Co5Si3 in P63/mcm by r2SCAN → maximum on-site magnetic moment 1.06 μB, magnetisation μ0M 0.63 T, magnitude of the spin polarization at the Fermi level 53 %, energy of the lowest non-ferromagnetic order relative to the ferromagnetic state 31 meV per magnetic atom
calcium monotelluride (CaTe) in #221 by HSE06 → calculated band gap 0.40 eV; vs experiment: CaTe (Fm-3m): optical gap = 4.1 eV
ordered Sb2Te1.5Se1.5 in #160 by HSE06 → calculated smallest valence-to-conduction band separation at the same k-point 0.35 eV
Sr2CuF6 in Cmce by r²SCAN+U+rVV10 → mean atomic volume 14.7 Å³ per atom; vs experiment: volume = 14.88 Å³/atom (diffraction)
Pd6Au5Ge(001) surface in #71 by r2SCAN → workfunction 5.08 eV
TbMoB4 in #55 by r2SCAN → crystallographic density Dx 7.76 g/cm^3, energy relative to competing phases -42 meV per atom
Cu2MnSiTe4(001) surface in #121 by r2SCAN → γ_surf 0.33 J/m2
AcP in P63/mmc by r²SCAN+rVV10 → mean atomic volume 37.4 Å³ per atom
NbAuAl2 in #123 by r2SCAN → bulk modulus K 151 GPa
Hf2NbAl in #225 by r2SCAN → mean atomic volume 19.4 Å³ per atom
Ba3Sn2(103) surface in #96 by r2SCAN → γ_surf 0.53 J/m2
AlGeP in #156 by AFQMC on cohesion (with the RPA's size correction) → AFQMC atomization energy per atom 4.18 eV atom⁻¹, proportion of the cohesion energy arising from correlation effects 41 %
rock-salt scandium monosulphide in #225 by r2SCAN → bulk modulus K 107 GPa
layered LiRhO2(0001) surface by r2SCAN → ionization potential (IP) 2.75 eV
tetraphosphorus nonasulfide (P4S9) in #14 by r²SCAN+rVV10 → bulk modulus K 10 GPa
AgCd2F5 in P3m1 by r2SCAN → crystallographic density Dx 5.98 g/cm^3, energy relative to competing phases 79 meV per atom, crystal binding energy relative to isolated atoms 3.26 eV atom⁻¹